| Formula | Space group | System | Theory | Remark | Result | measured |
|---|---|---|---|---|---|---|
| tetragonal MgSnO2 | P4mm | pressurized to 4 GPa | PBE+D3(BJ) | - | volumetric change -9.641 % | - |
| monoclinic Al2SnWO8 | Cm | under +1.12% shear between [100] and [010] | DFT-PBE | doubtful | directionally averaged hole effective mass (harmonic mean) 5.518 m0 | - |
| monoclinic NbTaV2O8 | Pm | +1.5% (001) biaxial strain, out-of-plane dimension fixed | revPBE | - | net spin moment 0.33 μB per atom | - |
| L12 TiPd3 | - | lattice fixed to that of TiZn3 | DFT-r2SCAN | - | avg. Fermi velocity v_F 2.694 10⁵ m/s | - |
| trigonal ordered Sn0.25Si0.75 | P-3m1 | (10-10) biaxial strain, ε = -1% | PET-OMat-S (machine-learned potential) | - | lowest zone-center optical phonon frequency (negative if imaginary) 46.85 1/cm | - |
| cubic TaMoW2 | F-43m | - | DFT-PBEsol | - | calculated band gap E_g 0.00 eV | - |
| NiAs-type SnCu | - | ε_[0001] = -1.5%, uniaxial | r²SCAN+SOC | - | electronic density of states near the Fermi level (within about 0.2 eV) 0.315 states/eV per atom; avg. Fermi velocity v_F 11.79 10⁵ m/s; σ (uniaxial, tension positive) -2.134 GPa | - |
| CuInClBr | Amm2 | - | rev-vdW-DF2 | - | atomic volume 25.0 Å³/atom | - |
| Sc2O2S | I4/mmm | - | DFT-PBE | - | atomic volume 14.2 Å³/atom | Sc2O2S (P63/mmc): volume 13.43 Å³/atom (diffraction) |
| orthorhombic Co3Ni5B4 | Amm2 | - | DFT-PBEsol | - | electronic density of states near the Fermi level (within about 0.4 eV) 0.918 states/eV per atom; DOS spin polarization near E_F -20.28 %; maximum atom-resolved spin moment 0.607 Bohr magnetons | - |
| rock-salt RbCl | - | - | GW (G0W0@PBE) | - | calculated lowest direct band-gap energy E_dir 7.764 eV | band gap 8.5 eV (rock salt, mostly low-temperature values) |
| tetragonal Ti2PtZn | P4/mmm | - | DFT-PBEsol | - | electronic density of states near the Fermi level (within about 0.2 eV) 0.985 states/eV per atom; avg. Fermi velocity v_F 2.918 10⁵ m/s | - |